DFT results

Calculations on CSi4 (No. 12) with revPBE yield a D(E) averaged from about 0.4 eV below to about 0.4 eV above E_F of 0.089 states/eV per atom. Calculations on B27 titanium monosilicide with PBEsol yield a lattice parameter along the a axis of 6.454 Å, a unit-cell parameter b of 3.620 Å and a cell length c of 4.963 Å. Measurements on TiSi (Pnma) find a = 6.55, b = 3.64, c = 4.99 Å (published cell of synthetic TiSi, on the paper's own axes). With GFN1-xTB (tight binding), we obtain for SiGe5C6 (No. 157) a conduction-band effective mass of 0.35 m_e. Calculations on Te incorporated on the Se sublattice (site 2 of 3) in ordered TiS0.5Se1.5 (No. 156) (1 in 12) with PBE+D3(BJ) yield a substitutional energy of 0.67 eV. With GFN1-xTB (tight binding), we obtain for ordered GaAs0.75P0.25 (No. 215) a bulk modulus K of 61 GPa. With PBE, we obtain for the (001) surface of titanium(IV) oxide(B) (19.0 Å film) an average nearest-neighbor distance of 1.863 Å, a slab thickness between the outermost nuclei of 17.34 Å and a shortest interatomic contact of 1.771 Å. With PBEsol, we obtain for the (001) surface of rocksalt lead monosulfide (14.7 Å film) a CBM depth below vacuum of 3.63 eV. In experiments on PbS (Fm-3m), the electron affinity is 4.6 eV (300 K). With PET-MAD-S 1.6 (machine-learned potential), we obtain for the (11-20) surface of hcp yttrium (10.8 Å film) a surface energy of 1.14 J/m^2. With SCAN, we obtain for ordered Al0.5Ga0.5Sb0.25As0.75 (No. 35) a conduction-band effective mass of 0.08 m_e. Calculations on zirconium(III) nitride (No. 71) with PBE yield a lattice parameter along the a axis of 3.249 Å, a unit-cell parameter b of 3.251 Å, a cell length c of 4.595 Å, a density ρ of 7.200 g/cm3, an average nearest-neighbor distance of 2.297 Å and an average nearest-neighbor distance around Zr (CN = 6) of 2.298 Å. In experiments on ZrN (Fm-3m), the density is 7290 kg/m³, or 7.29 g/cm³ (theoretical pore-free density). Calculations on Co incorporated on the Ir sublattice in AgIrSi2 (No. 31) (25% Co) with r²SCAN+SOC yield a D(E) averaged from about 0.4 eV below to about 0.4 eV above E_F of 0.351 states/eV per atom. Calculations on the (100) surface of AlIn2Sb3 (No. 119) (4.6 Å film) with r2SCAN yield a surface energy of 0.42 J/m^2. With PBEsol, we obtain for the (110) surface of Heusler GaMnCo2 (4.0 Å film) a work function Φ of 4.68 eV. Calculations on the (001) surface of HfLa2BaO6 (No. 14) (17.4 Å film) with PBEsol yield a CBM depth below vacuum of 1.13 eV. Calculations on the (11-20) surface of ordered HgSe0.5Te0.5 (No. 160) (9.0 Å film) with PET-MAD-S 1.6 (machine-learned potential) yield a surface energy of 0.17 J/m^2. Calculations on the (110) surface of WGeSi (No. 107) (11.6 Å film) with PBEsol yield a D(E) averaged from about 0.2 eV below to about 0.2 eV above E_F of 0.630 states/eV per atom. With PBEsol, we obtain for rutile MoO2 (P42/mnm) a formation energy from the elements of -2.07 eV per atom. In experiments on it, the formation enthalpy is -130 kcal/mol, or -1.879 eV/atom (tetragonal, TiO2 type, 298 K). Calculations on the (111) surface of ordered Mg0.25Cd0.75 (No. 221) (10.3 Å film) with PBE yield a surface energy of 0.40 J/m^2. With PBE, we obtain for AlGa5Sb6 (No. 3) (remark: doubtful: it relaxed to a cell whose proportions differ from the given one's by over 8%) a calculated HOMO-LUMO energy gap ΔE_HL of 0.000 eV. Calculations on ordered In0.5Al0.5GaO3 (No. 8) with PW91 yield a calculated band gap E_g of 2.07 eV. Calculations on a (001) film of quicksilver (about 8 Å thick) with PBE yield an ionization energy of 5.37 eV. With PBEsol, we obtain for the (0001) surface of IrRu2 (No. 164) (13.2 Å film) a work function Φ of 5.31 eV. With PBE0@PBE, we obtain for the (11-20) surface of Mg2PBr (R3m) (12.7 Å film) a calculated band gap E_g of 2.39 eV. Calculations on SnSi4C3Ge2 (No. 8) with PET-OMat-S (machine-learned potential) yield a bulk modulus K of 96 GPa.